La2MgTiO6 [P21/c]
functional: rev-vdW-DF2
computed Eg^dir: 3.22 eV

orthorhombic thorium selenide Th₂Se₅ [No. 60], based on the r2SCAN crystal structure
functional: an optimally tuned hybrid with spin-orbit coupling
computed Eg^dir: 1.46 eV

tetragonal Mn₇SiO₁₂ [No. 142]
functional: B3LYP
computed Eg^dir: 2.10 eV

gamma-indium(II) selenide
functional: GGA-PBEsol
computed Eg^dir: 0.36 eV
observed: smallest direct gap 1.35 eV (rhombohedral)

scheelite SrWO4 [I41/a], on the r2SCAN structure
functional: CAM-B3LYP
computed Eg^dir: 9.29 eV

monoclinic lead(II) chromate
functional: GGA-PBE
computed Eg^dir: 2.01 eV
observed: band gap 2.3 eV (monazite, monoclinic P21/n, optical absorption)

cadmium silicon diphosphide chalcopyrite
functional: MS2
computed Eg^dir: 1.64 eV
observed: smallest direct gap 2.71 eV (chalcopyrite, 90 K, thermoreflectance)

wurtzite-derived Zn₂PN₃, based on the r2SCAN crystal structure
functional: mTASK
computed Eg^dir: 4.50 eV